Simulation summary

body-centered cubic elemental rubidium, under an applied pressure of 6 GPa by SevenNet-0 (machine-learned potential) → atomic volume 44.7 Å3/atom; vs experiment: Rb (Im-3m) at ambient pressure: volume 88.23 Å³/atom (77 K, diffraction)
anatase (titanium(IV) oxide) by PET-OMAD-S (machine-learned potential) (remark: without LO-TO splitting) → maximum zone-center phonon frequency (no LO-TO splitting) 612 cm-1; vs experiment: highest zone-centre phonon 639 cm⁻¹ (anatase, powder, Raman)
B2 CuSc by PBE → DOS within ~0.2 eV of E_F 0.692 states/eV per atom, ⟨v_F⟩ 4.810 10⁵ m/s
rhombohedral calcium carbodiimide (space group R3̄m), (0001) in-plane biaxial strain of +1.6%, no out-of-plane cell relaxation by HSE06@PBE → calculated direct band gap 5.510 eV
B2AsSb (space group R3m), +1.5% biaxial strain in the (11-20) plane by PBEsol → strain energy E_s 6.355 meV atom⁻¹, average in-plane normal stress (+ tensile, − compressive) 4.239 GPa
hcp elemental lithium, uniaxially strained by -1.5% along [0001] by PBEsol → ab-plane electron-phonon resistivity at 300 K 10.24 μΩ·cm, phonon-limited resistivity along the c axis at 300 K 9.909 μΩ·cm, dimensionless electron–phonon coupling λ_el-ph 0.376, electronic mean free path at T = 300 K 10.24 nm; vs experiment: unstrained Li (Im-3m): resistivity 8.47 μΩ cm (273 K, electrical conductivity); unstrained Li (bcc, Im-3m): resistivity 8.5 μΩ cm; unstrained Li (phase not stated): electron–phonon coupling constant 0.4 (recommended thermodynamic lambda)
aluminium antimonide, uniaxial [110] strain of +3%, laterally clamped by revPBE+D3 → calculated energy band gap 1.10 eV; vs experiment: unstrained AlSb (zincblende, F-43m): band gap 1.65 eV
half-Heusler ZrCoSb (space group F4̄3m) by HSE06 → calculated direct band gap 2.549 eV